{"compound": "Cd3ZnS2Te2", "space_group": "R3m", "system": "(0001)-plane biaxial strain: -0.5%", "method": "TPSS", "calculated lowest direct bandgap [eV]": 0.283}
{"compound": "delafossite CuGaO2", "space_group": "R-3m", "system": "+1.5% uniaxial strain along [11-20]", "method": "HSE06 hybrid DFT", "calculated lowest direct bandgap [eV]": 3.747, "strain-induced change in total energy [meV/atom]": 1.449, "stress along the uniaxial loading direction (positive for tension) [GPa]": 3.022, "expt.": "unstrained CuGaO2 (Pna21): band gap 1.47 eV (powder, diffuse reflectance absorption edge)"}
{"compound": "Cu2CdIn2Se5", "space_group": "Cm", "system": "-0.8% biaxial strain in the (001) plane", "method": "HSE06 hybrid DFT", "calculated lowest direct bandgap [eV]": 0.623, "strain-induced change in total energy [meV/atom]": 0.703, "average in-plane stress (tensile positive) [GPa]": -0.554}
{"compound": "carbon monoxide (CO)", "space_group": "Pnma", "method": "DD-r²SCANH", "calculated lowest direct bandgap [eV]": 12.23}